Simulation summary

ε-InSe (under uniaxial strain of +2.4% in the [0001] direction, other dimensions fixed) was studied in HSE06+D3, where its computed band-gap energy equals 1.37 eV. When unstrained InSe (P-6m2) is measured, the band gap is 1.31 eV (4 K, near-band-edge photoluminescence peak). SnAl4O8 [C2/m, no. 12] was studied in SevenNet-l3i5 (machine-learned potential), where its heat of formation equals -2.68 eV per atom. Within PET-OMAD-S+D3(BJ) (machine-learned potential), Sr2SI2 [P-3m1, no. 164] is found to have a lowest optical phonon frequency at Γ (imaginary shown as negative) of 49.35 cm⁻¹. Within HISS, InTiHf [P4/nmm, no. 129] is found to have a lowest optical phonon frequency at Γ (imaginary shown as negative) of -78.56 cm⁻¹. SnHgSeTe [P63mc] was studied in RS-DDH, where its computed lowest direct band-gap energy E_dir equals 0.795 eV. AlGaCu2SeS3 [P1, no. 1] was studied in PET-OMat-S (machine-learned potential), where its heat of formation equals -0.66 eV per atom. Within r2SCAN+rVV10, CrW2Se4Te2 [P3m1, no. 156] (remark: not the ground state; doubtful) is found to have an electron effective mass m* of 1.67 m_0. AlCu2Mg2 [Immm, no. 71] was studied in DFT-HSE06, where its computed band-gap energy equals 0.00 eV. Cs2ScAlTe4 [C2] (+3% biaxial strain in the (001) plane) was studied in DFT-PBEsol, where its atomic volume equals 43.0 Å³ per atom. Within SevenNet-0 (machine-learned potential), In2ScTi5Ag4 [I4/mmm] is found to have an atomic volume of 18.8 Å³ per atom. Within r2SCAN+D3(BJ), MgBa2Cl6 [P-62m, no. 189] is found to have a static ε_r of 22.1. Within PET-OMAD-S+D3(BJ) (machine-learned potential), TaAgCl6 [R-3, no. 148] is found to have an atomic volume of 22.6 Å³ per atom. NiPdGeSi [Pmn21, no. 31] was studied in PET-OMat-S (machine-learned potential), where its incompressibility equals 135 GPa. Within DFT-HSE06, Al2CuNaO4 [R-3m, no. 166] ((2,2) superlattice) is found to have a computed band-gap energy of 2.86 eV. Sc3KCs2Te6 [C2/m, no. 12] was studied in DFT-r2SCAN, where its static ε_r equals 14.5. Within DFT-r2SCAN, BaB2HfO6 [R-3, no. 148] is found to have a lowest optical phonon frequency at Γ (imaginary shown as negative) of 75.67 cm⁻¹. Within SCAN+rVV10, Ni2ScP2 [P-3m1, no. 164] is found to have an atomic volume of 14.2 Å³ per atom. Within DFT-r2SCAN, SnCdBaO4 [Pmc21, no. 26] is found to have a static ε_r of 12.6. Al2GaScN4 [Pmm2, no. 25] was studied in DFT-PBEsol, where its lowest optical phonon frequency at Γ (imaginary shown as negative) equals 149.2 cm⁻¹, its mean high-frequency relative permittivity equals 5.652 and its n_∞ (orientational average) equals 2.377. Within r2SCAN+D4+SOC, BeCd2SeTe2 [Imm2, no. 44] is found to have an atomic volume of 28.2 Å³ per atom. Within DFT-r2SCAN, δ-WN [P-6m2, no. 187] (strained +1.5% in shear between [0001] and [1-100]) is found to have a mean NN distance of 2.175 Å, a shortest center-to-vertex distance in the N coordination polyhedron of 2.175 Å and a distance from nitrogen to the furthest atom in its first coordination sphere of 2.208 Å. CaY2SnN [P4/mmm] was studied in DFT-PBEsol, where its basal-plane resistivity scaling figure of merit (ρ_0λ) equals 21.43 10⁻¹⁶ Ω m², its bulk resistivity × MFP, c direction equals 24.36 10⁻¹⁶ Ω m², its Poisson's ratio (Hill) equals 0.202, its speed of sound (longitudinal, polycrystalline) equals 5.598 km/s, its polycrystalline transverse sound velocity equals 3.422 km/s and its Debye temperature from elastic constants equals 404.1 K. CdCaSrAsSb [Cmc21, no. 36] (+2% [100] uniaxial strain) was studied in MACE-MPA-0 (machine-learned potential), where its atomic volume equals 29.7 Å³ per atom. Within DFT-PBEsol, HgMgNi4Fe2N2 [I4/mmm, no. 139] is found to have an energy of mixing ΔE_mix (reference states: FeNi2HgN and FeNi2MgN, both in space group P4/mmm) of 8.585 meV atom⁻¹, a Poisson's ratio (Hill) of 0.313, a speed of sound (longitudinal, polycrystalline) of 5.758 km/s, a polycrystalline transverse sound velocity of 3.002 km/s and a Debye temperature from elastic constants of 449.5 K. Within DFT-PBEsol, Ga3InPAs3 [Pmm2, no. 25] is found to have a heat of formation of -0.29 eV per atom. SnAlSc [I4/mmm, no. 139] was studied in DFT (LDA), where its DOS within ~0.2 eV of E_F equals 0.448 states/eV per atom. Within HISS, TiNb2Mo3 [P4/mmm] is found to have a DOS within ~0.2 eV of E_F of 0.905 states/eV per atom. CuRhTi [C2/c, no. 15] was studied in DFT-r2SCAN, where its shortest center-to-vertex distance in the Rh coordination polyhedron equals 2.513 Å and its distance from rhodium to the furthest atom in its first coordination sphere equals 3.021 Å. Tl2CuAgTe4 [I-4, no. 82] was studied in DFT-r2SCAN, where its ρ equals 6.789 g/cm³, its mean NN distance equals 2.685 Å, its a equals 6.409 Å, its c-axis lattice parameter equals 12.99 Å and its average of the 4 shortest interatomic distances from the Tl site equals 2.910 Å. Ag4FrBr5 [Immm, no. 71] was studied in PBEsol+SOC, where its computed lowest direct band-gap energy E_dir equals 0.493 eV. Within PET-OMAD-S (machine-learned potential), ordered Mg0.75Hg0.25Te [P-43m, no. 215] is found to have an atomic volume of 33.6 Å³ per atom. Within DFT-r2SCAN, W2PtCoP4 [P-3m1, no. 164] is found to have a DOS within ~0.2 eV of E_F of 0.297 states/eV per atom.